formula; symmetry; functional; calculated band gap [eV]; experiment
GaAl2N3; #164; HSE; 4.31; GaAl2N3 (alloy, P63mc): band gap 4.87 eV (film, optical transmittance and reflectance)